Computed values

* Co$_{3}$Ir$_{2}$ (#139): DFT-PBEsol density 15.72 g/cm³, mean distance to the nearest neighbour 2.510 Å, lattice constant a 2.604 Å, lattice constant c 17.48 Å, mean distance from Co to its 12 nearest neighbours 2.550 Å
* CoMn$_{3}$ (#187): MEAM (force field) volume 12.0 Å³ per atom
* Ga$_{2}$NiCo$_{2}$CuFe$_{2}$ (#115): DFT-PBEsol volume 11.4 Å³ per atom
* NbSeSH (#160), periodic 1/1 multilayer: SCAN+rVV10 volume 16.0 Å³ per atom
* TaHfTe$_{2}$Se$_{2}$ (#8): rVV10 density of states within about 0.4 eV of the Fermi level 0.489 states/eV per atom
* ZnYAsO (#129): DFT (r2SCAN) median energy of the optical transitions 4.486 eV
* PbZr3 (I4/mmm): DFT-PBEsol formation energy -0.21 eV per atom
* MnCrP$_{2}$ (#31): HSE12 magnetic moment 0.75 μB per atom
* RhIrSrB$_{2}$ (#13), periodic 2/2 multilayer: DFT-PBEsol volume 15.0 Å³ per atom
* HfIr (P4/mmm): SevenNet-l3i5 (machine-learned potential) volume 17.6 Å³ per atom
* CrZnN$_{2}$ (#186): PET-OMat-S (machine-learned potential) shear modulus (Hill average) 127.8 GPa, Young's modulus (Hill average) 327.3 GPa, elastic constant C11 487.4 GPa, elastic constant C12 206.2 GPa, elastic constant C13 61.54 GPa, elastic constant C33 602.1 GPa
* NiMn$_{3}$ (#187): MACE-MPA-0 (machine-learned potential) shear modulus (Hill average) 75.64 GPa, Young's modulus (Hill average) 197.0 GPa, elastic constant C11 274.1 GPa, elastic constant C12 140.9 GPa, elastic constant C13 71.76 GPa, elastic constant C33 379.7 GPa
* InAl2GaAsPSb2 (P1), 2 + 2 superlattice: DFT-PBEsol (remark: doubtful) electron effective mass 0.07 electron masses
* anti-CdI2-type Ta$_{2}$C: DFT-PBEsol formation energy -0.67 eV per atom; vs lab value: formation enthalpy -210 kJ/mol, or -0.72 eV/atom (298.15 K)
* Cu$_{3}$Co$_{3}$Pt$_{2}$ (#166), periodic 2/2 multilayer: PBEsol+DMFT largest lasting moment of a d shell in the paramagnet 1.098 μB, largest instantaneous moment of a d shell 1.715 μB, mass enhancement of the quasiparticles 2.578
* MoWCoNi (P4/nmm), 1 + 1 superlattice: DFT (r2SCAN) magnetic moment 0.25 μB per atom
* M-type LuTaO4 (C2/c): SevenNet-l3i5+D3(BJ) (machine-learned potential) formation energy -3.34 eV per atom
* Ni$_{4}$CoNb (#216): MS-B86bl magnetic moment 0.35 μB per atom
* ordered GaTe$_{0.5}$Se$_{0.5}$, two-dimensional crystal, bilayer, 180° twist, Se on top of Te: HSEsol calculated band gap 1.67 eV
* MgZnC3 (P2/c), 2 + 2 superlattice: DFT (r2SCAN) density 3.412 g/cm³, mean distance to the nearest neighbour 1.649 Å, lattice constant a 5.753 Å, lattice constant b 7.366 Å, lattice constant c 6.358 Å, β of the conventional cell 114.7 °
* MnSeS (#156), periodic 3/3 multilayer: hybrid DFT (HSE06) calculated band gap 0.00 eV
* ordered Ta$_{0.5}$Nb$_{0.5}$Au$_{4}$Ag (#123), periodic 1/1 multilayer: DFT (r2SCAN) volume 17.5 Å³ per atom
* SmLiSe2 (#166): DFT-PBEsol formation energy -1.55 eV per atom
* Y2InGaC2O2 (P3m1), 1 + 1 superlattice: SCAN (remark: doubtful) electron effective mass 0.65 electron masses
* ordered GeSe$_{0.25}$S$_{0.25}$Te$_{0.5}$ (#6), periodic 1/1 multilayer: rev-vdW-DF2 (remark: doubtful: the gap is so narrow that the bands may be inverted) electron effective mass 0.17 electron masses
* PtSn4-type Sn$_{4}$Ir: DFT-PBEsol lattice constant a 6.326 Å, lattice constant b 11.48 Å, lattice constant c 6.267 Å, density 9.735 g/cm³, mean distance to the nearest neighbour 2.744 Å, mean distance from Sn to its 9 nearest neighbours 3.106 Å
* ordered K$_{0.5}$Na$_{0.5}$YbSe$_{2}$ (#187), periodic 1/1 multilayer: r2SCAN-L hole mass (harmonic mean over directions) 0.530 m_e
* CeCuSi (P63/mmc): DFT-PBEsol volume 19.1 Å³ per atom; vs lab value: volume 20.44 Å³/atom (diffraction)
* SnAt$_{2}$, two-dimensional crystal, bilayer, 180° twist, At on top of Sn: LDA+SOC electron affinity 4.24 eV
* Ru$_{3}$Ti$_{2}$Sb$_{2}$ (#160): PBEsol0 calculated band gap 1.75 eV
* LiIrNiGa (F-43m): DFT (r2SCAN) formation energy -0.40 eV per atom
* YSn (Cmcm): AM05 (remark: doubtful: it includes the strain energy of another functional's geometry) formation energy -0.82 eV per atom